DFT results

Calculations on ScTiZr [No. 63] with r2SCAN yield an atomic volume of 22 Å3/atom.
With r2SCAN, we obtain for Ni2Rh5V [No. 42] an atomic volume of 13 Å3/atom.
With r2SCAN, we obtain for V5CrMn6 [Immm] an atomic volume of 13 Å3/atom.
With r2SCAN, we obtain for SiO2 [Pnnm] an atomic volume of 16 Å3/atom. In experiments on SiO2 (P3221), the volume is 13.03 Å³/atom (diffraction).
With r²SCAN+U+rVV10, we obtain for Ba2Br6Co [No. 14] an atomic volume of 31 Å3/atom.
Calculations on Tm2CBrCl [P3m1] with r²SCAN+rVV10 yield an atomic volume of 22 Å3/atom.
With r2SCAN, we obtain for SrNiPdAs2 [I4/mmm] an atomic volume of 18 Å3/atom.
Calculations on Sc2ZrAlN [P4/mmm] with r2SCAN yield an atomic volume of 17 Å3/atom.